{"formula": "La2Pd3PtGa3Al3", "sg": "#156", "xc": "PBEsol", "formation energy [eV per atom]": -0.85}
{"formula": "β-gallium monosulfide", "case": "two-dimensional (2D) nanosheet, thickness of 3 layers", "experiment": "GaS (P63/mmc): ionisation energy 6.5 eV", "xc": "r2SCAN", "ionization energy [eV]": 6.08}
{"formula": "zircon lutetium vanadate", "xc": "BLYP", "remark": "doubtful: it includes the strain energy of another functional's geometry", "formation energy [eV per atom]": -3.20}
{"formula": "cubic strontium difluoride", "sg": "#225", "case": "(110) surface plane, 10.2 Å thin film", "xc": "WC", "remark": "doubtful", "computed smallest direct gap [eV]": 6.237}
{"formula": "Rh3Al", "sg": "#194", "xc": "LDA", "computed band gap [eV]": 0.00}
{"formula": "Al3AsSb2", "sg": "#44", "case": "(010) surface plane, 19.1 Å thin film", "xc": "r2SCAN", "mean distance to the nearest neighbour [Å]": 2.534, "distance between the film's outermost nuclei [Å]": 17.49, "shortest distance between two atoms [Å]": 2.435}
{"formula": "Ru3Ni", "sg": "#47", "case": "(110) surface plane, 4.3 Å thin film", "xc": "PBE", "density of states within about 0.2 eV of the Fermi level [states/eV per atom]": 1.221}
{"formula": "hafnium germanate (HfGeO4)", "sg": "#65", "case": "(100) surface plane, 6.5 Å thin film", "xc": "PBEsol", "ionization energy [eV]": 8.09}
{"formula": "ScGaN2", "sg": "R-3m", "case": "(10-10) surface, 4.5 Å film", "xc": "PBEsol", "remark": "doubtful: the gap is so narrow that the bands may be crossed or inverted", "computed smallest direct gap [eV]": 0.057}
{"formula": "ordered Cd0.5Hg0.5Te", "sg": "#123", "xc": "PBE", "density of states within about 0.4 eV of the Fermi level [states/eV per atom]": 0.409}
{"formula": "TiSiC2", "sg": "#160", "case": "neutral titanium interstitial (Ti_{i}), 28-atom simulation cell, with respect to the elemental phases", "xc": "PBE", "formation energy [eV]": 1.52}
{"formula": "ordered Ga0.75Al0.25Sb", "sg": "#8", "case": "neutral vacancy on the antimony sublattice (VSb) (site 1 of 6), 32-atom simulation cell", "xc": "PBEsol", "mean outward shift of the defect site's first shell of neighbours [Å]": -0.328, "largest shift of a host atom [Å]": 1.013}
{"formula": "rutile molybdenum(IV) oxide", "sg": "#136", "case": "(100) surface plane, 11.7 Å thin film", "xc": "LDA", "remark": "doubtful: it includes the strain energy of another functional's geometry", "surface energy [J/m²]": 1.68}
{"formula": "BaAg2TiS4", "sg": "#23", "case": "(010) surface plane, 7.0 Å thin film", "xc": "LDA", "electron affinity [eV]": 4.61}
{"formula": "diplatinum silicide (Pt2Si)", "sg": "#157", "xc": "PBEsol", "lattice constant a [Å]": 6.478, "lattice constant c [Å]": 3.558}
{"formula": "demicheleite-(I) (bismuth thioiodide)", "sg": "#62", "case": "(010) surface plane, 4.2 Å thin film", "experiment": "BiSI (Pnma): electron affinity 4.3 eV (film, nanostructure, UPS ionisation energy minus optical gap)", "xc": "PBE0@PBE", "electron affinity [eV]": 3.54}